DFT results

CuH (space group P63mc)
functional: LAK
theoretical band gap: 0.86 eV

orthorhombic Ba2YInSe5 (space group Cmc21)
functional: r²SCANh
theoretical band gap: 2.20 eV
measured: band gap = 2.31 eV (powder, diffuse reflectance)